Simulation summary

With GGA-PBEsol, we obtain for 8H-ZnS in P6<sub>3</sub>mc (-1.2% biaxial strain in the (10-10) plane) a lowest optical phonon at the zone centre (negative if imaginary) of 32.46 cm⁻¹. With rVV10, we obtain for Pt<sub>2</sub>Br<sub>5</sub>ClI<sub>2</sub> in Cm a density of 6.356 g/cm³, a mean distance to the nearest neighbour of 2.563 Å, a lattice constant a of 11.31 Å, a lattice constant b of 7.806 Å, a lattice constant c of 8.462 Å and a β of the conventional cell of 131.0 °. Calculations on intermetallic BaIrNiCu in R3m (+0.8% biaxial strain in the (0001) plane) with r2SCAN meta-GGA yield a density of states within about 0.2 eV of the Fermi level of 0.555 states/eV per atom, an energy relative to the unstrained cell of 2.479 meV/atom and a mean in-plane stress, positive in tension of 2.321 GPa. Calculations on CdHg<sub>5</sub>Se<sub>2</sub>Te<sub>4</sub> in Cm (at 1 GPa) with MACE-MPA-0 (machine-learned potential) yield a volume of 34 Å³/atom. With PET-OMat-S (machine-learned potential), we obtain for CaGe2Te3 in Immm a formation energy of -0.6 eV/atom. Calculations on Sc2BaSnO6 in R3 (on the lattice of Sc2PbSnO6) with r2SCAN meta-GGA yield a static dielectric constant of 15. With GGA-PBEsol, we obtain for Cs<sub>2</sub>Au<sub>2</sub>ZrS<sub>3</sub>Se in P1 a shear modulus (Hill average) of 17.52 GPa, a Young's modulus (Hill average) of 44.19 GPa, a Poisson's ratio (Hill average) of 0.261, a longitudinal speed of sound in a polycrystal of 2.973 km/s and a transverse speed of sound in a polycrystal of 1.690 km/s. Calculations on LaY3O4Br2I2 in I4mm with DFT-LDA yield a mean electron effective mass of 1.51 m_e. When Mg2GeO4 (spinel, Fd-3m) is measured, the optical gap is 5.1 eV (film, spectroscopic ellipsometry). With HSE06 hybrid DFT, we obtain for Mg<sub>2</sub>GeO<sub>4</sub> in Imma (on the lattice of Mg2ZrO4) a calculated smallest direct gap of 4.036 eV. Calculations on CaS<sub>2</sub>O<sub>6</sub> in R3 with SevenNet-0+D3(BJ) (machine-learned potential) yield a volume of 16 Å³/atom. Calculations on Zn<sub>2</sub>GeO<sub>4</sub> in Cmmm with r2SCAN meta-GGA yield a formation energy of -1.7 eV/atom. Calculations on the magnesium cadmium selenide Mg<sub>2</sub>Cd<sub>3</sub>Se<sub>5</sub> in R-3m (+1.8% shear strain between [1-100] and [11-20]) with HSE06 hybrid DFT yield a calculated smallest direct gap of 1.488 eV, an energy relative to the unstrained cell of 0.829 meV/atom and a shear stress of 0.671 GPa. With PET-OMat-S (machine-learned potential), we obtain for intermetallic MgNb<sub>2</sub>Rh<sub>3</sub> in P4/mmm a bulk modulus of 158 GPa. Calculations on Y<sub>2</sub>SH<sub>4</sub> in R-3m with PET-OMat-S+D3(BJ) (machine-learned potential) yield a shear modulus (Hill average) of 55.85 GPa, a Young's modulus (Hill average) of 138.7 GPa, an elastic constant C11 of 188.8 GPa, an elastic constant C12 of 65.66 GPa, an elastic constant C13 of 45.60 GPa and an elastic constant C33 of 132.1 GPa. Calculations on ZnCd<sub>2</sub>Al<sub>3</sub>Bi<sub>3</sub>Te<sub>3</sub> in Cm with HSE06 hybrid DFT yield a calculated smallest direct gap of 0.707 eV. With GGA-PBEsol, we obtain for Mg<sub>2</sub>Sn<sub>2</sub>P<sub>3</sub>Sb in C2 (remark: doubtful) a static dielectric constant of 14. With HISS, we obtain for the calcium cadmium zinc telluride CaCd<sub>2</sub>ZnTe<sub>4</sub> in R3m (remark: without LO-TO splitting) a highest zone-center phonon frequency of 228 cm-1. With r2SCAN+rVV10, we obtain for Mg<sub>5</sub>S<sub>4</sub>Se in I4/mmm (remark: doubtful) a mean electron effective mass of 0.35 m_e. With HSEsol, we obtain for the rubidium tin zinc telluride Rb<sub>2</sub>SnZn<sub>2</sub>Te<sub>4</sub> in C2/m a calculated band gap of 0.9 eV. Calculations on intermetallic CrCo<sub>3</sub> in Pm-3m with GGA-PBEsol yield a volume of 10 Å³/atom. With PET-OMat-S (machine-learned potential), we obtain for intermetallic VRuPdAu in Pmmm a lowest optical phonon at the zone centre (negative if imaginary) of -68.86 cm⁻¹. Calculations on Ga2Al2AsSb3 in P3m1 with GGA-PBEsol yield a lowest optical phonon at the zone centre (negative if imaginary) of 38.10 cm⁻¹ and a lattice thermal conductivity across the c axis at 300 K of 18.39 W/(m K). When unstrained CaGeO3 (Pnma) is measured, the volume is 10.32 Å³/atom (diffraction). Calculations on CaGeO<sub>3</sub> perovskite in Pnma (-2.25% biaxial strain in the (100) plane) with rigid-ion Morse (force field) yield a volume of 10 Å³/atom. With HSE06 hybrid DFT, we obtain for intermetallic HfPd<sub>2</sub>Mg in P6<sub>3</sub>/mmc a calculated band gap of 0.0 eV. Experimentally, TlI (Pm-3m) has a volume of 36.99 Å³/atom (diffraction). Calculations on TlI in P21/m with optPBE-vdW yield a volume of 42 Å³/atom. Calculations on the titanium tantalum zirconium nitride TiTa<sub>3</sub>Zr<sub>2</sub>N<sub>6</sub> in R32 with r2SCAN meta-GGA yield a phonon-limited resistivity at 300 K of 38 μΩ cm. Calculations on intermetallic SrAu<sub>4</sub>In in F-43m with HSE06 hybrid DFT yield a calculated band gap of 0.0 eV. Calculations on Li<sub>3</sub>Ti<sub>3</sub>Ir<sub>3</sub>Sn<sub>2</sub>Si in Imm2 with DSH yield a calculated band gap of 1.7 eV. Calculations on LaBiO<sub>2</sub>I<sub>2</sub> in P4mm with r2SCAN meta-GGA yield a density of 6.610 g/cm³, a mean distance to the nearest neighbour of 2.728 Å, a lattice constant a of 4.093 Å, a lattice constant c of 9.505 Å and a mean distance from the I site to its first shell of neighbours of 3.811 Å. In the lab, unstrained Sn (body-centered tetragonal, I41/amd) shows a resistivity of 11 μΩ cm (293 K). With GGA-PBEsol, we obtain for beta-Sn in I4<sub>1</sub>/amd (-1% biaxial strain in the (110) plane) a phonon-limited resistivity at 300 K of 9 μΩ cm. Experiment gives CdS (F-43m) a volume of 24.81 Å³/atom (diffraction). Calculations on zinc-blende CdS with GGA-PBEsol yield a volume of 25 Å³/atom. With r2SCAN meta-GGA, we obtain for the calcium indium oxide Ca<sub>3</sub>InO in Pm-3m (remark: without LO-TO splitting) a highest zone-center phonon frequency of 280 cm-1.